Within DFT-LDA, polar orthorhombic (Pca21) HfO2 with In on 6.25% of the cation sites and Ta on 6.25% of the cation sites (stress-free, one quasi-random Hf28In2Ta2O64 cell) (remark: not checked against measurements) is found to have a lattice constant a of 5.184 Å, a lattice constant b of 4.974 Å and a lattice constant c of 5.000 Å.

zinc and hafnium co-doped zinc blende AlN, 8.33 at.% Zn and 8.33 at.% Hf on the cation sublattice (stress-free, one quasi-random Al40Zn4Hf4N48 cell) was studied in DFT (PBEsol) (remark: not checked against measurements), where its lattice constant a equals 4.438 Å.

layered hexagonal (held flat) AlN with Lu on 16.7% of the cation sites (clamped to the wurtzite phase's (0001) plane at +2% biaxial strain, one quasi-random Al40Lu8N48 cell) was studied in DFT-LDA (remark: not checked against measurements), where its lattice constant a equals 3.252 Å and its lattice constant c equals 4.398 Å.

Within DFT (PBEsol), SrNi2Ge (space group P63/mmc) is found to have a lattice constant a of 4.0782 Å and a lattice constant c of 10.355 Å.

Er-doped, O-deficient anatase TiO2 (2 Er_Ti + 1 V_O in 16 f.u.) (lowest arrangement found, stress-free, space group P1, the ideal anatase cell's axes a ≤ b) was studied in DFT (PBEsol) (remark: not checked against measurements; the anatase cell is probably only metastable), where its lattice constant a equals 3.799 Å, its lattice constant b equals 3.803 Å, its lattice constant c equals 9.887 Å, its volume per formula unit equals 35.71 Å³ and its largest deviation of a cell angle from 90° equals 0.1 degrees.

Within r²SCAN+rVV10, wz-GaN with a cation-site Y concentration of 8.33% (stress-free, one quasi-random Ga44Y4N48 cell) (remark: not checked against measurements) is found to have a lattice constant a of 3.232 Å and a lattice constant c of 5.210 Å.

In the lab, Hf5Ge3 (P63/mcm) shows a = 7.88, c = 5.53 Å (hexagonal). Hf5Ge3 (space group P63/mcm, No. 193) was studied in r2SCAN meta-GGA, where its lattice constant a equals 7.958 Å and its lattice constant c equals 5.530 Å.

Within r2SCAN meta-GGA, wz-AlN:Zn,Ge with 25% Zn and 25% Ge as percentages of all cation sites (stress-free, one quasi-random Al24Zn12Ge12N48 cell) (remark: not checked against measurements) is found to have a lattice constant a of 3.148 Å and a lattice constant c of 5.102 Å.

In experiments on Cu2TiIn (Fm-3m), a = 6.228 Å (X-ray diffraction). Heusler Cu2TiIn (space group Fm-3m, No. 225) was studied in RPBE, where its lattice constant a equals 6.328 Å.

Within r²SCAN+rVV10, polar orthorhombic (Pca21) Hf0.5Zr0.5O2 with uncompensated vacancies on 1.56% of the O sites ((001) film at 0% biaxial strain, one quasi-random Hf16Zr16O63 cell) (remark: not checked against measurements) is found to have a lattice constant a of 5.249 Å, a lattice constant b of 5.040 Å and a lattice constant c of 5.054 Å.

RP Sr5Ti4O13 ((001) film at +3% biaxial strain, space group Cmc21, the ideal Ruddlesden-Popper cell's axes a ≤ b) was studied in r²SCAN+rVV10 (remark: not checked against measurements), where its lattice constant a equals 4.010 Å, its lattice constant b equals 4.010 Å, its lattice constant c equals 35.149 Å, its volume per formula unit equals 282.54 Å³ and its mean bond angle at the anions that join octahedra equals 170.5 degrees.

In experiments on V2Al5Ge5 (Cmcm), a = 5.407, b = 12.978, c = 11.362 Å (293 K, diffraction, on the paper's own axes). Within r2SCAN meta-GGA, V2Al5Ge5 (space group Cmcm, No. 63) (axes a < c < b) is found to have a lattice constant a of 5.375 Å, a lattice constant b of 12.847 Å and a lattice constant c of 11.379 Å.